We ran DFT-PBEsol on Zr2Ir3CuSi4 in P-4m2 and found that its K0 is 202 GPa.

When GdSH in P4/nmm (at 2 GPa) is calculated with DFT-PBEsol, the net spin moment is 2.34 μ_B/atom.

When SrVO₂H in P4/mmm is calculated with DFT-HSE06, the atomic volume is 11.4 Å3/atom.

We ran DFT-PBEsol on SrCa₂In₂As₄ in P-1 (P-1 order) and found that its atomic volume is 27.6 Å3/atom.

We ran DFT-r2SCAN on RhTi₄Al₅ in P4/mmm and found that its elastic stiffness coefficient c33 is 174.6 GPa, its elastic stiffness coefficient c44 is 122.9 GPa, its Voigt-Reuss-Hill Poisson ratio ν_VRH is 0.249, its isotropic aggregate VP is 7.187 km/s, its shear sound speed (polycrystalline) is 4.156 km/s and its elastic Debye temperature θD is 549.8 K.

We ran DFT-r2SCAN on CuNi₃Au₃In₃ in P3m1 and found that its density of states N(E) averaged over approximately EF ± 0.2 eV is 0.433 states/eV per atom.

When H₄PdO₂I₂ in Pmna (at 2.5 GPa) is calculated with GW (G0W0@r2SCAN), the calculated bandgap energy is 1.64 eV.

We ran RPA@r2SCAN on Sb2B2P3As in P3m1 and found that its E_form is 0.02 eV atom⁻¹.

When V10Ru in C2/m is calculated with MACE-MPA-0 (machine-learned potential), the frequency of the lowest Γ-point optical mode (negative values denote imaginary frequencies) is 159.7 1/cm.

We ran DFT-HSE06 on coesite (silicon dioxide) (-0.8% biaxial strain in the (010) plane) and found that its calculated direct band gap is 7.928 eV, its total energy per atom referenced to zero strain is 1.438 meV/atom and its mean biaxial stress (tension positive) is -2.174 GPa. Experimentally, unstrained SiO2 (P42/mnm) has an optical gap of 8.75 eV (single crystal, 290 K, optical absorption threshold).

We ran SevenNet-l3i5 (machine-learned potential) on CaPdAgSn2 in F222 (F222 order) and found that its E_form is -0.47 eV atom⁻¹.

We ran HISS on TiRu₄In in F-43m and found that its frequency of the lowest Γ-point optical mode (negative values denote imaginary frequencies) is -102.9 1/cm.

When CrRhF₆ in P-31c is calculated with DFT-PBEsol, the hole effective mass mh* harmonically averaged over directions is 4.230 m₀ and the largest local magnetic moment (spin contribution) is 2.732 μ_B.

We ran DFT-r2SCAN on double perovskite Ba₂MnReO₆ and found that its largest local magnetic moment (spin contribution) is 4.470 μ_B.

When C₃Ge₃Si₂ in R3m is calculated with EV93, the density of states N(E) averaged over approximately EF ± 0.2 eV is 0.163 states/eV per atom.

When C₁₄H₁₀N₄S₄ in C2/m (-3.6% uniaxial strain along [001]) is calculated with rVV10, the atomic volume is 10.9 Å3/atom.